Calculated properties

## trigonal MgZn$_{2}$Se$_{3}$ (magnesium zinc selenide) in P3m1
GGA-PBE results
ρ$_{calc}$: 4.400 g cm⁻³
⟨d$_{NN}$⟩: 2.505 Å
unit-cell parameter a: 4.107 Å
cell length c: 20.26 Å
mean bond length between the Se site and its 4 nearest neighbours: 2.521 Å

## monoclinic MgCdZnO$_{3}$ (magnesium cadmium zinc oxide) in Cm, (001)-plane biaxial strain: +3%
GGA-PBE results
V/N: 14.1 Å3/atom

## rhombohedral NaMoO$_{2}$ (sodium molybdenum oxide) in R$\bar{3}$m, (0001)-plane biaxial strain: +1.2%
GGA-PBE results
calculated band gap: 0.00 eV

## Ga3AlAs2Bi2 in Cm
PET-OMat-S (machine-learned potential) results
E$_{f}$: -0.12 eV/atom

## HfSSe, nanosheet, -1.6% uniaxial strain along the shortest lattice vector
LDA results
conduction band minimum below the vacuum level: 5.34 eV

## BaCaSn2O6 in Fm-3m, on the lattice of BaCaTi2O6
GGA-PBEsol results
⟨d$_{NN}$⟩: 2.122 Å
mean bond length between the Sn site and its 6 nearest neighbours: 1.960 Å

## cubic As$_{3}$In$_{4}$Sb in P$\bar{4}$3m
PW91 results
remark: doubtful
isotropic shear modulus μ (Hill approximation): 17.32 GPa
E$_{VRH}$: 46.23 GPa
elastic tensor component C$_{11}$: 63.59 GPa
elastic tensor component C$_{12}$: 38.23 GPa
elastic tensor component C$_{44}$: 21.34 GPa
Poisson's ratio ν$_{H}$ in the Hill approximation: 0.335

## ZrNi4As2 in P42/mnm, +1% biaxial strain in the (001) plane
PET-MAD-S 1.6 (machine-learned potential) results
V/N: 13.3 Å3/atom

## monoclinic Ge$_{9}$Si$_{3}$Sn$_{4}$ in Cm
GGA-PBE results
E$_{f}$: 0.08 eV/atom

## Li3FeN2 in Ibam, +2.4% uniaxial strain along [010]
PET-OMat-S (machine-learned potential) results
E$_{strained}$ − E$_{unstrained}$: 3.350 meV/atom
uniaxial stress σ (positive in tension): 4.875 GPa

## tetragonal CuAl$_{4}$ intermetallic in I4/mmm
GGA-PBEsol results
density of states N(E) averaged over approximately E$_{F}$ ± 0.2 eV: 0.338 states/eV per atom
intraband plasma frequency ω$_{p}$ (isotropic average): 9.360 eV
basal-plane Drude plasma energy ħω_p: 9.822 eV
free-carrier plasma energy in the c direction: 8.360 eV
direction-averaged ρλ: 7.005 10⁻¹⁶ Ω m²
product of resistivity and electron mean free path in the ab plane: 6.531 10⁻¹⁶ Ω m²

## tetragonal TiGe (titanium germanide) in P4/nmm
PET-OMat-S (machine-learned potential) results
V/N: 16.6 Å3/atom

## trigonal Ag$_{2}$CuIn intermetallic in P3m1, (0001)-plane biaxial strain: -1.5%
GGA-PBEsol results
unit-cell parameter a: 2.931 Å
cell length c: 17.96 Å
ρ$_{calc}$: 9.796 g cm⁻³
⟨d$_{NN}$⟩: 2.735 Å
smallest first-neighbour distance of copper: 2.478 Å
longest Cu–neighbour distance in the first coordination sphere: 2.931 Å

## Ga2In3N4As in Imm2
LDA results
density of states N(E) averaged over approximately E$_{F}$ ± 0.2 eV: 0.152 states/eV per atom

## ferroelectric LiO$_{3}$Ta
GGA-PBE results
V/N: 10.9 Å3/atom
experiment: volume 10.57 Å³/atom (293 K, diffraction)

## trigonal NbW$_{2}$MoS$_{8}$ (niobium tungsten molybdenum sulfide) in P3m1, +2% biaxial strain in (0001), no Poisson relaxation
GFN1-xTB (tight binding) results
density of states N(E) averaged over approximately E$_{F}$ ± 0.4 eV: 0.257 states/eV per atom
E$_{strained}$ − E$_{unstrained}$: 8.638 meV/atom
mean in-plane normal stress in the tension-positive convention: 3.833 GPa

## trigonal MoNbSSe$_{3}$ in P3m1
GFN1-xTB (tight binding) results
remark: doubtful: it relaxed to a cell whose proportions differ from the given one's by over 8%
V/N: 18.2 Å3/atom

## tetragonal Ba$_{2}$FeMoSe$_{6}$ (barium iron molybdenum selenide) in I4/m
GGA-PBEsol results
remark: doubtful
density of states N(E) averaged over approximately E$_{F}$ ± 0.2 eV: 0.501 states/eV per atom
spin polarization near the Fermi level: -67.21 %
largest single-site spin moment (m$_{max}$): 2.522 μ_B

## AlBNAs in R3m, at 1 GPa
rev-vdW-DF2 results
density of states N(E) averaged over approximately E$_{F}$ ± 0.2 eV: 0.147 states/eV per atom

## orthorhombic GeO$_{6}$Si$_{2}$ in C222, (001)-plane biaxial strain: -2.4%
GGA-PBEsol results
remark: doubtful
E$_{strained}$ − E$_{unstrained}$: 6.406 meV/atom

## Fe3Co2Mn in P-3m1, on the lattice of Fe3Co2Pt
WC results
density of states N(E) averaged over approximately E$_{F}$ ± 0.2 eV: 0.915 states/eV per atom
spin polarization near the Fermi level: 28.72 %
largest single-site spin moment (m$_{max}$): 2.708 μ_B

## orthorhombic Ir$_{2}$NiAg$_{2}$Cu$_{7}$ intermetallic in Pmm2
LDA results
density of states N(E) averaged over approximately E$_{F}$ ± 0.4 eV: 0.662 states/eV per atom

## cubic Fe$_{3}$Sn intermetallic in Pm$\bar{3}$m
LDA results
density of states N(E) averaged over approximately E$_{F}$ ± 0.2 eV: 0.826 states/eV per atom
average band velocity magnitude at E$_{F}$: 2.894 10⁵ m/s
spin polarization near the Fermi level: -29.78 %
largest single-site spin moment (m$_{max}$): 2.358 μ_B
experiment: Fe3Sn (P63/mmc): ordered moment 2.2 μB (for Fe, saturation magnetisation)

## tetragonal Li$_{2}$PbAl intermetallic in P4/mmm
SCAN results
remark: doubtful: the k-mesh, or the interpolation on it, may be too coarse
density of states N(E) averaged over approximately E$_{F}$ ± 0.2 eV: 0.258 states/eV per atom
average band velocity magnitude at E$_{F}$: 9.543 10⁵ m/s